DFT results

Task: estimate the QSGW with the vertex result for CsZnP (P63/mmc).
Answer: band gap by QSGW with the vertex 1.55 eV and least direct gap by QSGW with the vertex 1.81 eV

Q: What does QSGW with the vertex give for InBO<sub>3</sub> (P-62c)?
A: The band gap by QSGW with the vertex is 5.58 eV and the least direct gap by QSGW with the vertex is 5.80 eV.
As measured, InBO3 (R-3c) has a band gap of 5.4 eV (powder).

Q: What does QSGW with the vertex give for CdCa<sub>2</sub>O<sub>3</sub> (C2/m)?
A: The band gap by QSGW with the vertex is 5.29 eV and the least direct gap by QSGW with the vertex is 5.58 eV.

Q: What does QSGW with the vertex give for Sb<sub>4</sub>TeSe<sub>5</sub> (P2/m)?
A: The band gap by QSGW with the vertex is 0.60 eV and the least direct gap by QSGW with the vertex is 0.60 eV.

Task: estimate the QSGW with the vertex result for Zn<sub>2</sub>CdMg<sub>2</sub>S<sub>5</sub> (Pmm2).
Answer: band gap by QSGW with the vertex 3.92 eV and least direct gap by QSGW with the vertex 3.92 eV

Task: estimate the QSGW with the vertex result for In<sub>2</sub>C<sub>3</sub>O<sub>9</sub> (R-3c).
Answer: band gap by QSGW with the vertex 7.97 eV and least direct gap by QSGW with the vertex 8.02 eV

Task: estimate the QSGW with the vertex result for ZrSc<sub>2</sub>BaS<sub>6</sub> (C2/m).
Answer: band gap by QSGW with the vertex 2.95 eV and least direct gap by QSGW with the vertex 3.56 eV

Task: estimate the QSGW with the vertex result for cubic GaSb.
Answer: band gap by QSGW with the vertex 0.89 eV and least direct gap by QSGW with the vertex 0.89 eV
Measurements on it find a band gap of 0.81 eV (zinc blende, 0 K, low-temperature photoluminescence) and a band gap of 0.75 eV (zincblende, 300 K).

Q: What does QSGW with the vertex give for BeZn<sub>2</sub>MgTe<sub>4</sub> (Pc)?
A: The band gap by QSGW with the vertex is 3.29 eV and the least direct gap by QSGW with the vertex is 3.29 eV.

Task: estimate the QSGW with the vertex result for NbKSi<sub>3</sub>O<sub>9</sub> (P-6c2).
Answer: band gap by QSGW with the vertex 7.44 eV and least direct gap by QSGW with the vertex 7.44 eV

Q: What does QSGW with the vertex give for Al<sub>2</sub>GeTe<sub>2</sub> (P-3m1)?
A: The band gap by QSGW with the vertex is 1.72 eV and the least direct gap by QSGW with the vertex is 1.72 eV.

Q: What does QSGW with the vertex give for Bi<sub>2</sub>Sr<sub>4</sub>Te (I-42d)?
A: The band gap by QSGW with the vertex is 1.91 eV and the least direct gap by QSGW with the vertex is 1.91 eV.

Task: estimate the QSGW with the vertex result for InMgLiTe<sub>3</sub> (Cc).
Answer: band gap by QSGW with the vertex 3.12 eV and least direct gap by QSGW with the vertex 3.12 eV

Q: What does QSGW with the vertex give for HgBi<sub>2</sub>O<sub>4</sub> (C2/m)?
A: The band gap by QSGW with the vertex is 4.17 eV and the least direct gap by QSGW with the vertex is 4.28 eV.

Q: What does QSGW with the vertex give for AlCdAgTe<sub>3</sub> (Cm)?
A: The band gap by QSGW with the vertex is 1.71 eV and the least direct gap by QSGW with the vertex is 1.71 eV.

Q: What does QSGW with the vertex give for SnGe<sub>9</sub> (I-4)?
A: The band gap by QSGW with the vertex is 0.69 eV and the least direct gap by QSGW with the vertex is 0.72 eV.
As measured, Ge0.9Sn0.1 (alloy, Fd-3m) has a smallest direct gap of 0.53 eV (film, 59 nm, 82 K, photovoltage spectroscopy).

Q: What does QSGW with the vertex give for α-BeO?
A: The band gap by QSGW with the vertex is 11.56 eV and the least direct gap by QSGW with the vertex is 11.56 eV.
Experimentally, it has a band gap of 10.6 eV (wurtzite) and a band gap of 10.6 eV.

Task: estimate the QSGW with the vertex result for AlCsAs<sub>2</sub>SeS<sub>4</sub> (P1).
Answer: band gap by QSGW with the vertex 3.57 eV and least direct gap by QSGW with the vertex 3.91 eV

Q: What does QSGW with the vertex give for TaInCaSrO<sub>6</sub> (Pc)?
A: The band gap by QSGW with the vertex is 7.19 eV and the least direct gap by QSGW with the vertex is 7.35 eV.

Q: What does QSGW with the vertex give for ScSeCl (Pmmn)?
A: The band gap by QSGW with the vertex is 2.95 eV and the least direct gap by QSGW with the vertex is 3.08 eV.

Task: estimate the QSGW with the vertex result for ScRbTe<sub>2</sub> (R-3m).
Answer: band gap by QSGW with the vertex 1.91 eV and least direct gap by QSGW with the vertex 2.57 eV

Task: estimate the QSGW with the vertex result for Ga<sub>3</sub>MgSb<sub>8</sub>O<sub>16</sub>N (P2).
Answer: band gap by QSGW with the vertex 2.74 eV and least direct gap by QSGW with the vertex 2.74 eV

Task: estimate the QSGW with the vertex result for β-Ga<sub>2</sub>Se<sub>3</sub>.
Answer: band gap by QSGW with the vertex 2.66 eV and least direct gap by QSGW with the vertex 2.66 eV
Experiment gives Ga2Se3 (Cc) a band gap of 1.98 eV (β, 300 K, electrical).

Q: What does QSGW with the vertex give for SnCs<sub>2</sub>TeSe<sub>2</sub> (C2/m)?
A: The band gap by QSGW with the vertex is 3.18 eV and the least direct gap by QSGW with the vertex is 3.38 eV.

Task: estimate the QSGW with the vertex result for MoLaSr<sub>2</sub>O<sub>5</sub>N (Cmc2<sub>1</sub>).
Answer: band gap by QSGW with the vertex 6.17 eV and least direct gap by QSGW with the vertex 6.29 eV

Q: What does QSGW with the vertex give for GaGeTe (R-3m)?
A: The band gap by QSGW with the vertex is 1.14 eV and the least direct gap by QSGW with the vertex is 1.14 eV.

Task: estimate the QSGW with the vertex result for ZnLiN (F-43m).
Answer: band gap by QSGW with the vertex 2.45 eV and least direct gap by QSGW with the vertex 2.45 eV
Experiment gives it a band gap of 1.98 eV (photoacoustic spectroscopy) and a band gap of 1.91 eV (at an unstated temperature).

Q: What does QSGW with the vertex give for Sr<sub>3</sub>P<sub>2</sub>H<sub>4</sub> (C2/m)?
A: The band gap by QSGW with the vertex is 2.44 eV and the least direct gap by QSGW with the vertex is 3.31 eV.

Task: estimate the QSGW with the vertex result for GaTe (P-3m1).
Answer: band gap by QSGW with the vertex 1.68 eV and least direct gap by QSGW with the vertex 1.75 eV
When GaTe (P63/mmc) is measured, the smallest direct gap is 1.45 eV (film, optical transmission). When GaTe (layered, C2/m) is measured, the band gap is 1.66 eV (300 K).

Q: What does QSGW with the vertex give for ScZr4Ir2Cu3Sn5 (C2)?
A: The band gap by QSGW with the vertex is 0.21 eV and the least direct gap by QSGW with the vertex is 0.53 eV.

Q: What does QSGW with the vertex give for TiBiSrO<sub>3</sub>F<sub>3</sub> (Pc)?
A: The band gap by QSGW with the vertex is 5.82 eV and the least direct gap by QSGW with the vertex is 5.83 eV.

Task: estimate the QSGW with the vertex result for Zn3SeS2 (I-4m2).
Answer: band gap by QSGW with the vertex 3.40 eV and least direct gap by QSGW with the vertex 3.40 eV